{"compound": "Ca2V2O7", "space_group": "C2/m", "method": "r²SCAN", "calculated minimum vertical band gap [eV]": 3.667, "observed": "Ca2V2O7 (P-1): band gap = 2.67 eV (powder, UV-visible absorption edge)"}